BiSbSeTe2 in C2/m, C2/m order with 67% unlike pairs by HSE03 (remark: doubtful: the step to a band edge, which was taken from another method's bands, may not hold here) => computed Eg 0.00 eV
Sn2OF2 in C2/m by HSE06@PBE (remark: doubtful: the k-points may have missed a band edge, or a crossing of bands) => computed Eg 3.25 eV
CuInSe2 in I-42d, on the lattice of CuGaSe2 by PW91 => computed Eg 0.00 eV; vs experiment: unstrained CuInSe2 (chalcopyrite, I-42d): band gap 1.04 eV
ordered In0.5Ga0.375Al0.125N in Pm by PBE0@PBE => computed Eg 2.04 eV
HfN in P63/mmc, +1.2% uniaxial strain along [0001] by PW91 => computed Eg 0.00 eV; vs experiment: unstrained HfN (Fm-3m): band gap 0 eV (a metal, no gap)
ScY2GaN4 in Cm, at 7.5 GPa by PBEsol => computed Eg 1.23 eV
ordered Ga0.5Al0.5As in P3m1, on the lattice of GaAlP2 by HSE06@PBE => computed Eg 1.84 eV
alpha-TiNBr in Pmmn, +1.5% biaxial strain in the (001) plane, other dimensions held by PBE+D3(BJ) => computed Eg 0.53 eV
ordered Mg0.5Zn0.5O in P4/mmm by GW (G0W0 from PBE) => computed Eg 3.36 eV; vs experiment: Mg0.5Zn0.5O (alloy): band gap 4.5 eV (film, metastable solid solution)
TaVO5 in Pm by revPBE => computed Eg 0.86 eV
WSSe in P-6m2, -3% biaxial strain in the (0001) plane by PBE0 => computed Eg 2.09 eV; vs experiment: WSSe (P3m1): optical gap 1.9 eV (film, 1 layer, 0 K, photoluminescence)
Mg2SnSiN4 in I-4, -1.6% uniaxial strain along [001] by LDA => computed Eg 2.01 eV